DFT results

SevenNet-l3i5+D3(BJ) (machine-learned potential) run on rhombohedral Zn2HfSnO6 (R3), -0.5% uniaxial strain along [11-20] finished: volume = 11.6 Å³ per atom
MACE-MPA-0 (machine-learned potential) run on tetragonal Zr2GaBiTe2 (P-4m2) finished: shear modulus (Hill average) = 47.69 GPa, Young's modulus (Hill average) = 119.4 GPa, elastic constant C11 = 119.4 GPa, elastic constant C12 = 69.03 GPa, elastic constant C13 = 50.20 GPa, elastic constant C33 = 144.6 GPa
SCAN run on GaAs (P63/mmc) (remark: doubtful) finished: density of states within about 0.2 eV of the Fermi level = 0.076 states/eV per atom
SCAN run on monoclinic In3GaSbAs3 (Pm), -1.5% biaxial strain in the (001) plane finished: calculated band gap = 0.00 eV
r²SCAN run on rorisite (CaFCl) (P4/nmm) finished: volume = 17.2 Å³ per atom [measured: volume 17.23 Å³/atom (diffraction)]
MACE-MPA-0+D3(BJ) (machine-learned potential) run on tetragonal BaAl2PbO6 (I-42m) (remark: without LO-TO splitting) finished: top optical phonon = 626 cm⁻¹
WC run on hexagonal FeCo3 (P-6m2) finished: net moment = 1.85 μB per atom
GGA-PBE run on Sc3In2N5 (I4/mmm), +2.25% uniaxial strain along [001] finished: volume = 12.3 Å³ per atom
GFN1-xTB (tight binding) run on hexagonal AlB5N6 (P-62m), +3% uniaxial strain along [1-100], other dimensions held finished: energy relative to the unstrained cell = 17.31 meV/atom, uniaxial stress, positive in tension = 17.49 GPa
LDA run on TaS2, sheet, +1.6% biaxial strain in its plane finished: lowest optical phonon at the zone centre (negative if imaginary) = 220.2 cm⁻¹
LDA run on trigonal MgCd2Zn3Se6 (P31m) finished: calculated smallest direct gap = 0.995 eV
LDA run on orthorhombic In4Ga2PNAs4 (C222) finished: energy of formation = -0.18 eV per atom
r²SCAN run on Hf2Zr3Se10 (C2/m) finished: calculated band gap = 0.00 eV
r²SCAN run on trigonal KMgNiO6I (P312), +3.6% biaxial strain in the (0001) plane, other dimensions held finished: mean distance to the nearest neighbour = 2.055 Å, shortest distance from O to its first shell of neighbours = 1.911 Å, longest distance from O to its first shell of neighbours = 2.132 Å
PET-OMat-S (machine-learned potential) run on B2 LuIr finished: volume = 18.9 Å³ per atom [measured: volume 18.46 Å³/atom (diffraction)]
MACE-MPA-0 (machine-learned potential) run on orthorhombic AgCuAl2 (Pmm2), +1.5% uniaxial strain along [001] finished: volume = 15.2 Å³ per atom
GGA-PBE run on rock-salt TaC (Fm-3m) finished: lattice constant a = 4.479 Å, density = 14.27 g/cm³, mean distance to the nearest neighbour = 2.239 Å [measured: a = 4.45 Å, density 14.3 g/cm³ (face-centred cubic)]
LDA run on zinc-blende niobium mononitride finished: density of states within about 0.2 eV of the Fermi level = 0.663 states/eV per atom
GGA-PBE run on trigonal Sn5Ge2Si5 (P3m1) finished: density of states within about 0.4 eV of the Fermi level = 0.168 states/eV per atom
LDA run on rhombohedral Ge3Si3N8 (R3), +2.25% biaxial strain in the (0001) plane finished: volume = 10.5 Å³ per atom
GFN1-xTB (tight binding) run on W2SSe3 (P3m1), +1% uniaxial strain along [1-100] finished: energy relative to the unstrained cell = 1.073 meV/atom, uniaxial stress, positive in tension = 1.811 GPa
GGA-PBEsol run on SnGeO4 (P21/c), -1% biaxial strain in the (001) plane finished: longest distance from Ge to its first shell of neighbours = 1.940 Å, strain normal to the (001) plane = 0.770 %
PBE+U run on BaMg2V2O8 (R-3) finished: volume = 13.4 Å³ per atom [measured: BaMg2V2O8 (I41/acd): volume 12.55 Å³/atom (diffraction)]
WC run on GeSnSe4, sheet finished: energy of formation = -0.24 eV per atom
GGA-PBE run on Ba2ScTaO6 (P4/mmm) (remark: doubtful) finished: hole mass (harmonic mean over directions) = 1.596 m_e
LDA run on CaMn2PAs (P3m1), at 4 GPa finished: density of states within about 0.2 eV of the Fermi level = 0.851 states/eV per atom, spin polarisation near the Fermi level = 6.84 %, largest spin moment on one atom = 2.040 μB
rSCAN run on W3Mo (R-3m) finished: volume = 15.7 Å³ per atom
GGA-PBEsol run on SnGe2O6 (C2) finished: energy of formation = -1.55 eV per atom
HSE run on rhombohedral HZO (R-3m) finished: calculated smallest direct gap = 5.271 eV
PET-MAD-S 1.6 (machine-learned potential) run on tetragonal Ni6MgAlC2 (P4/mmm), at 10 GPa finished: volume = 10.1 Å³ per atom
optB88-vdW run on rhombohedral InGaS2 (R3m) finished: bulk modulus = 30 GPa
r2SCAN+SOC run on CuC2N2Se2, 2D form, on the lattice of CuC2N2S2 finished: work function = 5.26 eV